First-principles data

compound  space group  experimental value  theory  volume per atom [Å3/atom]
BaCaOTe  No. 186  -  LDA  28.8
Cu3Au-type Pt3Pb  -  volume = 16.71 Å³/atom (diffraction)  HSE  16.9